{"formula": "Ni₃RhSi₄", "sg": "P2₁/m, no. 11", "case": "(001)-oriented surface, treated as non-magnetic", "xc": "r2SCAN", "surface energy [J/m2]": 1.90}
{"formula": "CdRuO₄", "sg": "P-1, no. 2", "xc": "r2SCAN", "volume [Å³/atom]": 12.3}
{"formula": "Sc2RhAl", "sg": "Fm-3m", "xc": "r2SCAN", "shear modulus [GPa]": 43, "Young's modulus [GPa]": 114}
{"formula": "CdAlSbSe", "sg": "I2₁2₁2₁, no. 24", "case": "temperature: 600, bands: hse06, carriers: holes, doping: 19", "xc": "strained cells' stresses (r2SCAN+rVV10)", "longitudinal modulus, as AMSET was given it [GPa]": 78}
{"formula": "Dy3Pd2Ge3", "sg": "Cmcm", "xc": "Meep, on r2SCAN", "wire-grid extinction ratio at 365 nm [dB]": 25.5, "wire-grid transmittance at 365 nm [%]": 65}
{"formula": "LiPN₂", "sg": "I-42d, no. 122", "xc": "PBEsol, with the gap widened to HSE06's", "electronic permittivity with the gap widened to HSE06's": 3.8, "static permittivity with the gap widened to HSE06's": 8.8}
{"formula": "Li₅MgIn₂", "sg": "I4/mmm, no. 139", "xc": "r2SCAN", "volume [Å³/atom]": 18.9}
{"formula": "kesterite Ag₂ZnSnTe₄", "xc": "HSE06", "theoretical least direct gap [eV]": 0.84}
{"formula": "Cd₂P₂O₇", "sg": "P-1, no. 2", "xc": "r2SCAN+rVV10", "shear modulus [GPa]": 37, "Young's modulus [GPa]": 95}
{"formula": "SrAuO₂", "sg": "C2/m, no. 12", "xc": "PBEsol, with the gap widened to HSE06's", "electronic permittivity with the gap widened to HSE06's": 5.2, "static permittivity with the gap widened to HSE06's": 14.2}
{"formula": "MgCd2O3", "sg": "Cmc21", "xc": "HSEsol", "volume [Å³/atom]": 14.2}
{"formula": "Fe₇Co", "sg": "Im-3m, no. 229", "xc": "r2SCAN+rVV10", "mean ε2 of the transitions between bands from 800 to 2500 nm": 21.2, "mean absorption of a small sphere in water from 700 to 1350 nm [μm² per μm³]": 6.1, "mean absorption of a small sphere in water from 400 to 700 nm [μm² per μm³]": 14.5}
{"formula": "V2PdN", "sg": "P63/mmc", "xc": "r2SCAN", "density [g/cm³]": 8.01, "energy above competing phases [meV/atom]": 61, "cohesive energy [eV/atom]": 5.36, "states at Fermi level [per eV per atom]": 0.64}
{"formula": "ZrNbAg", "sg": "P4/nmm, no. 129", "xc": "r2SCAN", "phonon-limited resistivity at 300 K along the best direction in r2SCAN, with any correction for spin-orbit coupling [μΩ cm]": 24.38}
{"formula": "BaPt₂SnBi", "sg": "P2₁/m, no. 11", "xc": "r2SCAN", "net magnetic moment [μB/atom]": 0.00}
{"formula": "LaCu₆Ag₆", "sg": "Immm, no. 71", "xc": "r2SCAN", "formation energy [eV/atom]": -0.04}
{"formula": "NiCoV4O12", "sg": "P1", "xc": "r2SCAN+U", "volume [Å³/atom]": 11.0}
{"formula": "V4O5(PO4)2", "sg": "P1", "xc": "r2SCAN+U, by a search for non-collinear orders", "net moment with spins free to turn [μB per formula unit]": 4.00}
{"formula": "MgBeSe₂", "sg": "I-42d, no. 122", "xc": "r2SCAN+rVV10", "net magnetic moment [μB/atom]": 0.00}
{"formula": "SrCaF₄", "sg": "Cmc2₁, no. 36", "xc": "r2SCAN, of the electrons alone, at long wavelengths", "birefringence": 0.012, "refractive index": 1.463}
{"formula": "CaGdPt₄", "sg": "F-43m, no. 216", "xc": "r2SCAN", "formation energy [eV/atom]": -1.09}
{"formula": "Ti₃WN₆", "sg": "Cmc2₁, no. 36", "xc": "G₀W₀@r2SCAN (with r2SCAN's spin-orbit coupling added)", "theoretical least direct gap by G0W0 with spin-orbit coupling [eV]": 1.90, "theoretical excess of the least direct gap over the band gap by G0W0 with spin-orbit coupling [eV]": 0.26}
{"formula": "KCuO", "sg": "I4/mmm", "experimental value": "volume = 19.82 Å³/atom (diffraction)", "xc": "r2SCAN+U+rVV10", "volume [Å³/atom]": 19.1}
{"formula": "Ho₅S₇", "sg": "C2/m, no. 12", "xc": "r2SCAN with the coupling to phonons", "Sommerfeld coefficient γ in r2SCAN [mJ/(mol K²)]": 3.90}
{"formula": "ZrCu₄Si₃", "sg": "P4/mmm, no. 123", "xc": "r2SCAN, from the Fermi surface", "mean plasma frequency [eV]": 5.16}
{"formula": "MgHg₂Te₃", "sg": "Cc, no. 9", "xc": "HSE06", "theoretical band gap [eV]": 1.05}
{"formula": "CuV₂O₆", "sg": "P-1, no. 2", "case": "start: r²SCAN", "xc": "spin-polarised G₀W₀@r2SCAN (with r2SCAN+U's spin-orbit coupling added)", "band gap by G0W0 from r2SCAN with spin-orbit coupling [eV]": 2.72, "splitting of the conduction edge between the spins by G0W0 from r2SCAN with spin-orbit coupling [eV]": 0.00, "margin from the conduction edge up to the lowest empty d level by G0W0 from r2SCAN with spin-orbit coupling [eV]": 0.00}
{"formula": "HgSbAs", "sg": "R3m", "xc": "rev-vdW-DF2", "net magnetic moment [μB/atom]": 0.00}
{"formula": "face-centered cubic Y", "case": "(331)-oriented surface", "xc": "r2SCAN", "surface energy [J/m2]": 1.09}
{"formula": "Pd₈InGe₂", "sg": "Immm, no. 71", "xc": "r2SCAN", "density [g/cm³]": 10.77, "energy above competing phases [meV/atom]": 33, "cohesive energy [eV/atom]": 4.37, "states at Fermi level [per eV per atom]": 0.31}
{"formula": "Sc₃PdGa₃", "sg": "Cmcm, no. 63", "xc": "r2SCAN", "shear modulus [GPa]": 38, "Young's modulus [GPa]": 100}
{"formula": "VCu", "sg": "P2₁/m, no. 11", "xc": "r2SCAN", "width of the hyperbolic range of photon energy [eV]": 0.00, "chroma C*": 4, "lightness L*": 82, "redness a*": -2, "yellowness b*": 3, "least plasma energy over polarisations [eV]": 3.04}